DFT results

Calculations on AlC2Hf [P-6m2, no. 187] with DFT (PBEsol) yield a phonon-limited resistivity at 300 K of 28.1 μΩ cm. Calculations on cubic CdCl3Cs (at 1 GPa) with DFT (PBEsol) yield a volume of 27.5 Å³ per atom. When CdCl3Cs (Pm-3m) at ambient pressure is measured, the volume is 28.12 Å³/atom (diffraction). Calculations on ZB AsGa (-4.5% biaxial strain in the (001) plane) with HSE06@PBE yield a theoretical smallest direct gap of 1.444 eV. Experimentally, unstrained AsGa (cubic, F-43m) has a band gap of 1.42 eV (direct). Calculations on Cu3AgBr4 [Pm-3m] with GFN1-xTB (tight binding) yield a volume of 21.4 Å³ per atom. Calculations on AlBAs2 [P-4m2] with DFT (PBEsol) (remark: doubtful) yield a mean distance from the Al site to its 4 nearest neighbours of 2.406 Å. Calculations on ordered Cd0.5Hg0.5S [Cm, no. 8] with PET-OMAD-S (machine-learned potential) yield a shear modulus (Hill average) of 14.94 GPa, a Young's modulus (Hill average) of 41.36 GPa, a highest zone-centre vibration of the computed cell of 290.8 cm⁻¹, an energy of mixing from CdS and HgS in the P63mc structure of 2.732 meV/atom, a Poisson's ratio (Hill average) of 0.384 and a longitudinal speed of sound in a polycrystal of 3.565 km/s. With PET-OMat-S (machine-learned potential), we obtain for B2 TiRu [Pm-3m] (+3% biaxial strain in the (110) plane) (remark: without LO-TO splitting) a highest zone-center phonon of 206 cm⁻¹. Calculations on delta′-NNb [P63/mmc, no. 194] (at 8 GPa) with PW91 yield a density of states within about 0.2 eV of the Fermi level of 0.193 states/eV per atom and a mean Fermi velocity of 4.862 10⁵ m/s. With PBE0@PBE, we obtain for ClHPb [P4/nmm, no. 129] a theoretical band gap of 3.01 eV. Calculations on K4ZnAsP [R3m] with DFT (PBEsol) (remark: doubtful) yield a mean electronic relative permittivity of 4.922 and a long-wavelength refractive index (mean over directions) of 2.219. With DFT (PBEsol), we obtain for CaMg2Sb2 [P-3m1, no. 164] a mean lattice thermal conductivity at 300 K of 4.928 W/(m K), a lattice thermal conductivity across the c axis at 300 K of 4.933 W/(m K), a lattice thermal conductivity along the c axis at 300 K of 4.920 W/(m K) and a mean lattice thermal conductivity at 300 K with a single isotope of each element of 4.983 W/(m K). In experiments on it, the thermal conductivity is 4.55 W/(m K) (polycrystal, 295 K, laser flash). With DFT (PBEsol), we obtain for body-centered cubic Ta (+3% biaxial strain in the (001) plane, other dimensions held) a resistivity from phonons at 300 K (in the basal plane) of 16.90 μΩ cm, a resistivity from phonons at 300 K (along c) of 15.88 μΩ cm, an electron-phonon coupling constant λ of 1.078 and an electrons' mean free path at 300 K of 2.980 nm. Experimentally, unstrained Ta (Im-3m) has an electron–phonon coupling constant of 0.78 (inversion of superconducting tunnelling spectra). Experimentally, unstrained Ta (bcc, Im-3m) has a resistivity of 12.45 μΩ cm (298 K) and a resistivity of 13.1 μΩ cm. With DFT (PBE), we obtain for wurtzite HgSe [P63mc] an elastic constant C44 of 11.21 GPa, a Poisson's ratio (Hill average) of 0.358, a longitudinal speed of sound in a polycrystal of 2.824 km/s, a transverse speed of sound in a polycrystal of 1.329 km/s and an elastic Debye temperature of 142.1 K. Experiment gives HgSe (F-43m) a Poisson's ratio of 0.361 (isotropic average of measured elastic constants) and a Debye temperature of 151 K (from elastic constants, 10 MHz pulse-echo elastic constants). Calculations on BaCd2P2 [P-3m1, no. 164] with PET-OMAD-S (machine-learned potential) yield a volume of 24.8 Å³ per atom. Calculations on Al3AsP2 [P3m1, no. 156] with DFT (PBEsol) yield a static dielectric constant of 10.9. Calculations on ordered Ge0.5Si0.5O2 [I-4, no. 82] with DFT (PBE) yield a theoretical smallest direct gap of 4.962 eV.